- MgNb2O6 [Pbcn], element: Nb: PBEsol+U+V (U and V by linear response) band gap calculated with PBEsol+U+V 4.62 eV [experimental value: optical gap 4.2 eV (single crystal, 15 K, optical absorption edge)]